{"compound": "Al2NP(11-20) surface", "space_group": "P3m1", "system": "5.2 Å slab", "method": "PBE", "electron affinity [eV]": 3.96}
{"compound": "Ca5Sr", "space_group": "C2/m", "method": "r2SCAN+SOC", "theoretical band gap [eV]": 0.00}
{"compound": "AlAg3Cu2", "space_group": "P2/m", "method": "r2SCAN", "remark": "doubtful: it includes the strain energy of another functional's geometry", "enthalpy of formation [eV per atom]": 0.05}
{"compound": "Mg4AsBr3Cl2", "space_group": "P31m", "system": "substitutional tellurium on the bromine site (Te_Br), 1 out of 9", "method": "PBEsol", "total spin magnetic moment of the cell [μB]": 0.997, "largest on-site spin moment [μB]": 0.280}
{"compound": "AlIn2P2Sb(100) surface", "space_group": "Imm2", "system": "10.5 Å slab", "method": "r2SCAN", "VBM depth below vacuum [eV]": 5.13}
{"compound": "CuCaP(11-20) surface", "space_group": "P6_3/mmc", "system": "4.0 Å slab", "experiment": "CuCaP (hexagonal, planar Cu-P sheets, P63/mmc): band gap 0.9 eV (film, optical transmission and reflection)", "method": "r2SCAN", "theoretical band gap [eV]": 1.15}
{"compound": "A15 Nb3Ge", "space_group": "Pm-3n", "system": "neutral hydrogen at an interstitial site (H_i), 32-atom host supercell, Ge-rich regime", "method": "PBEsol", "energy of formation [eV]": -0.42}
{"compound": "IrSbS(100) surface", "space_group": "Pmn2_1", "system": "7.7 Å slab", "method": "LAK", "remark": "doubtful: it includes the strain energy of another functional's geometry", "surface energy σ [J/m²]": 1.30}
{"compound": "In5As4Sb", "space_group": "I-4m2", "system": "(100) surface, 8.8 Å film", "method": "LDA", "electron affinity [eV]": 4.16}
{"compound": "La", "system": "film with its surfaces parallel to the (0001) planes, around 12 Å in thickness", "method": "PBEsol", "lattice parameter a [Å]": 3.666, "average nearest-neighbor distance ⟨d_NN⟩ [Å]": 3.527, "vertical height h between the lowest and highest atoms [Å]": 8.785}
{"compound": "Zr3C2N", "space_group": "P6_322", "method": "r2SCAN+SOC", "theoretical band gap [eV]": 0.00}
{"compound": "wurtzite CdS", "space_group": "P63mc", "system": "Br substituting for S, 1 in 18", "method": "PBEsol", "lattice parameter a [Å]": 4.149, "lattice parameter c [Å]": 6.780, "average distance from the impurity site to the 4 nearest atoms [Å]": 2.843, "atomic volume change ΔΩ/Ω_0 [%]": 2.305}
{"compound": "zinc-blende BAs", "system": "neutral interstitial arsenic (As_i), 32-atom host supercell, As-rich regime", "method": "r2SCAN", "energy of formation [eV]": 8.17}
{"compound": "MoNbS4", "space_group": "P-6m2", "system": "neutral Mo vacancy, under -1.2% of biaxial strain in the (0001) plane, 24-atom cell", "method": "PBE+D3(BJ)", "average outward movement of the atoms coordinating the defect site [Å]": 0.024, "largest atomic shift in the host crystal [Å]": 0.048}
{"compound": "MnAu", "space_group": "Pm-3m", "system": "Cu substituting for Mn, 1 in 16", "method": "PBEsol", "remark": "not the ground state", "lattice parameter a [Å]": 3.148, "average distance from the impurity site to the 8 nearest atoms [Å]": 2.726, "atomic volume change ΔΩ/Ω_0 [%]": -0.679}
{"compound": "Si4GeC3", "space_group": "Cm", "method": "LDA", "DOS within ~0.4 eV of E_F [states/eV per atom]": 0.124}
{"compound": "rutile CrO2", "space_group": "P4_2/mnm", "experiment": "saturation moment per atom 0.667 μB (rutile)", "method": "vdW-DF-cx", "net spin moment [μ_B/atom]": 0.67}
{"compound": "α-InCuSe2(110) surface", "system": "6.1 Å slab", "experiment": "InCuSe2 (chalcopyrite, I-42d): electron affinity 4.58 eV (300 K)", "method": "r2SCAN", "electron affinity [eV]": 4.36}
{"compound": "MgGeP2", "space_group": "Pna2_1", "system": "substitutional aluminum on the germanium site (Al_Ge), 1 out of 8", "method": "r2SCAN", "substitutional energy [eV]": -0.15}
{"compound": "TiO2-II(001) surface", "system": "9.9 Å slab", "experiment": "TiO2 (rutile, P42/mnm): mean surface energy 2.2 J/m² (surface enthalpy)", "method": "SevenNet-0 (machine-learned potential)", "surface energy σ [J/m²]": 0.89}
{"compound": "In2SeS", "space_group": "P3m1", "system": "2D sheet, 1 layer thick", "method": "HSE06@PBE", "remark": "doubtful", "VBM depth below vacuum [eV]": 6.79}
{"compound": "4H-SnS2", "experiment": "SnS2 (P-3m1): formation enthalpy -153.5 kJ/mol (298 K)", "method": "PBE+D3", "remark": "doubtful: it includes the strain energy of another functional's geometry", "enthalpy of formation [eV per atom]": -0.50}
{"compound": "Ga3InSe2S2", "space_group": "P3m1", "system": "neutral gallium on the selenium site (Ga_Se) (site 1 of 2), periodic cell with 32 atoms", "method": "LDA", "remark": "doubtful: the moment doesn't fit the electron count, so bands are partly filled on this k-mesh", "total spin magnetic moment of the cell [μB]": 0.634, "largest on-site spin moment [μB]": 0.092}
{"compound": "Th4As3PTe4", "space_group": "I-42m", "method": "SevenNet-l3i5 (machine-learned potential)", "shear modulus (VRH average) [GPa]": 23.02, "Hill-averaged Young's modulus [GPa]": 62.20, "ω_max(Γ) of the simulation cell [1/cm]": 238.9, "ν (Hill average)": 0.351, "longitudinal acoustic velocity (polycrystalline average) [km s⁻¹]": 3.415, "polycrystalline transverse sound velocity [km s⁻¹]": 1.637}
{"compound": "Sn3CuAu2", "space_group": "P-3m1", "method": "optB88-vdW", "DOS within ~0.4 eV of E_F [states/eV per atom]": 0.367}
{"compound": "Nb5Te4", "space_group": "I4/m", "system": "neutral tellurium vacancy (V_Te), periodic cell with 27 atoms", "method": "PBEsol", "DOS within ~0.4 eV of E_F [states/eV per atom]": 0.678}
{"compound": "ZrHfSe3Te", "space_group": "P3m1", "system": "substitutional antimony on the tellurium site (Sb_Te), 1 out of 4", "method": "r2SCAN", "DOS within ~0.4 eV of E_F [states/eV per atom]": 0.192}
{"compound": "rock-salt BaS(001) surface", "space_group": "Fm-3m", "system": "19.3 Å slab", "experiment": "BaS (cubic, Fm-3m): ionisation energy 4.9 eV (298 K, photoelectric threshold)", "method": "HSE06@PBE", "VBM depth below vacuum [eV]": 4.91}
{"compound": "Zn3Cd2S3Se2", "space_group": "R3m", "method": "PBEsol", "average volume per atom [Å³/atom]": 22.7}
{"compound": "AgTh2", "space_group": "I4/mcm", "method": "PET-MAD-S 1.6 (machine-learned potential)", "incompressibility [GPa]": 72}
{"compound": "Sn4PbSrBa2O12", "space_group": "I4/mmm", "method": "PBEsol", "electron effective mass m* [m0]": 0.20}
{"compound": "In2Ga3Al3N8", "space_group": "Pm", "system": "neutral In vacancy (site 1 of 2), 32-atom cell, from the pure elements", "method": "PBEsol", "energy of formation [eV]": 5.80}